r²SCAN+rVV10 gives RbGaS$_{2}$ (space group C2/c) a formation energy per atom of -1.21 eV/atom.
DFT-HSE06 gives RbNa$_{5}$O$_{3}$ (space group P4/nmm) a calculated band gap of 3.16 eV.
DFT-r2SCAN gives RbMn$_{2}$P$_{2}$H (space group Cmcm) a ρ of 3.68 g/cm3 and a cohesive energy (E$_{coh}$) of 3.31 eV/atom.
r²SCAN+rVV10 predicts that rubidium hexafluororuthenate(V) (space group R-3) has a cell volume per atom of 14.9 Å³ per atom.
DFT-r2SCAN predicts that KNaGa$_{2}$H$_{6}$ (space group P-31c) has a ρ of 2.11 g/cm3, a ΔE vs. competing phases of 30 meV per atom and a cohesive energy (E$_{coh}$) of 2.37 eV/atom.
DFT-PBE gives α-lithium nitride a bulk modulus B$_{0}$ of 56 GPa.
r²SCAN+rVV10 predicts that RbNaPa$_{2}$Se$_{6}$ (space group P-31m) has a cell volume per atom of 34.6 Å³ per atom.
optB86b-vdW predicts that erbium bromide (space group R-3) has a ρ of 5.08 g/cm3 and a ΔE vs. competing phases of -245 meV per atom. Measurements on ErBr3 (R-3) find a density of 4.93 g/cm³ (FeCl3 type).
DFT-r2SCAN predicts that AgTiF$_{6}$ (space group I4/mmm) has a ρ of 3.30 g/cm3 and a cohesive energy (E$_{coh}$) of 4.35 eV/atom.
r²SCAN+D4 gives B4S6Cl4 (space group P1) a calculated smallest direct gap of 2.84 eV.
DFT-r2SCAN predicts that Ba$_{2}$NiTcO$_{6}$ (space group P6$_{3}$mc) has a ρ of 6.51 g/cm3, a ΔE vs. competing phases of -11 meV per atom and a cohesive energy (E$_{coh}$) of 5.42 eV/atom.
DFT-r2SCAN predicts that BaCd$_{2}$V$_{2}$O$_{8}$ (space group P-3) has a magnetic moment of 0.00 Bohr magnetons per atom.
DFT-r2SCAN predicts that Ti$_{2}$WB$_{6}$ (space group P6/mmm) has a ρ of 7.46 g/cm3, a ΔE vs. competing phases of 48 meV per atom, a cohesive energy (E$_{coh}$) of 6.87 eV/atom and an electronic density of states at the Fermi level N(E$_{F}$) of 0.27 per eV per atom.
DFT-r2SCAN predicts that ScCu$_{4}$Si (space group F-43m) has a magnetic moment of 0.00 Bohr magnetons per atom.
DFT-PBEsol predicts that MnBO$_{3}$ (space group Pnma) has a cell volume per atom of 8.9 Å³ per atom.
DFT-PBE gives LuGa(BO$_{3}$)$_{2}$ (space group R-3) a ρ of 5.90 g/cm3, a ΔE vs. competing phases of 1 meV per atom and a cohesive energy (E$_{coh}$) of 6.38 eV/atom.
DFT-r2SCAN predicts that GdCu2I4Br (space group I4/m) has a cell volume per atom of 33.6 Å³ per atom.
r²SCANh predicts that CsLu3O5 (space group Pnma) has a cell volume per atom of 16.8 Å³ per atom.
DFT-HSE06 gives Na3PS4 (space group I-43m) a magnetic moment of 0.00 Bohr magnetons per atom.
DFT-r2SCAN gives cupric oxide (space group P6$_{4}$22) a cell volume per atom of 9.8 Å³ per atom. When CuO (C2/c) is measured, the volume is 10.13 Å³/atom (diffraction).
DFT-PBE gives Ti$_{2}$WOs$_{3}$Si$_{3}$ (space group Cm) a cell volume per atom of 14.3 Å³ per atom.
HSEsol predicts that CsKAu$_{2}$Cl$_{6}$ (space group Cm) has a calculated band gap of 2.09 eV.
r²SCAN+rVV10 gives rhombohedral cesium lead fluoride a ρ of 6.15 g/cm3, a ΔE vs. competing phases of 8 meV per atom and a cohesive energy (E$_{coh}$) of 4.05 eV/atom. Experimentally, CsPbF3 (Pm-3m) has a density of 6 g/cm³.
DFT-PBE predicts that TiTaCo (space group Fddd) has a bulk modulus B$_{0}$ of 182 GPa.
DFT-PBE gives perovskite lanthanum tantalum oxynitride (space group Imma) a ρ of 9.05 g/cm3, a ΔE vs. competing phases of -9 meV per atom and a cohesive energy (E$_{coh}$) of 7.13 eV/atom.
DFT-HSE06 gives Si2CNF (space group Pca21) a calculated band gap of 5.17 eV.
DFT-r2SCAN gives K$_{2}$AgPtO$_{4}$ (space group Cmmm) a formation energy per atom of -0.97 eV/atom.
r²SCAN+rVV10 predicts that ZrSnS3 (space group Pnma) has a magnetic moment of 0.00 Bohr magnetons per atom.
DFT-r2SCAN gives Zr$_{3}$VAs$_{5}$ (space group P6$_{3}$/mcm) a cell volume per atom of 18.3 Å³ per atom.
DFT-r2SCAN predicts that Li$_{2}$Pd$_{5}$F$_{12}$ (space group C2/m) has a ρ of 5.23 g/cm3, a ΔE vs. competing phases of 34 meV per atom and a cohesive energy (E$_{coh}$) of 3.55 eV/atom.
r²SCAN+rVV10 gives Pb2MgF6 (space group P-3m1) a ρ of 7.94 g/cm3 and a cohesive energy (E$_{coh}$) of 4.46 eV/atom.
DFT-PBEsol predicts that bismuth oxide (space group P-3m1) has a cell volume per atom of 15.2 Å³ per atom. Measurements on Bi2O3 (P-421c) find a volume of 16.91 Å³/atom (diffraction).